Computed values

At the r²SCAN level, Ba1 O6 Te1 Ti1 (P312) (elements: metals) shows a lowest antisite pair formation energy of 0.31 eV.
At the HSE06 level, PrVO4 (P21/c) (remark: 4f levels left out) shows a calculated minimum direct band gap of 5.19 eV and a calculated band-gap energy (incl. SOC) of 5.09 eV. In experiments on PrVO4 (I41/amd), the band gap is 3.06 eV (optical absorption).
At the r²SCAN level, the Cu3 O1 Zr3(311) surface (Fd3̄m) shows a specific surface energy of 1.79 J/m^2.
According to PBEsol, the Mg1 Zr8(130) surface (Cmcm) has a work function of 3.28 eV.
According to PBEsol, the Rh1 Ru6 Ta5(100) surface (Immm) has a specific surface energy of 2.83 J/m^2.
According to r²SCAN+rVV10, the orthorhombic CaNbO₃(100) surface has a specific surface energy of 1.63 J/m^2.
At the r²SCAN+rVV10 level, Ni1 Te1 (R3̄m) shows a shear modulus μ of 14 GPa and an elastic modulus (E) of 40 GPa.
At the r²SCAN+rVV10 level, Ti4VSn2Si (I4/mcm) shows a V/N of 16.9 Å³/atom.
At the r²SCAN level, Be2 Cu1 Ga1 Te4 (I4̄) shows a formation energy of -0.39 eV per atom.
According to r²SCAN, Cu24 Mo4 Pt1 Se32 Ti3 (Cm) (remark: the magnetic order is undecided) has a magnetic moment per atom of 0.03 Bohr magnetons per atom.
At the r²SCAN+rVV10 level, K3 Sb1 Se4 (R3c) shows a K_0 of 17 GPa.
According to r²SCAN+rVV10, the F5 K2 Pd1(110) surface (Cmcm) (remark: about 2.1 eV more on a face of like energy) has an ionization potential (semilocal DFT) of 4.08 eV and a semilocal EA of 2.84 eV.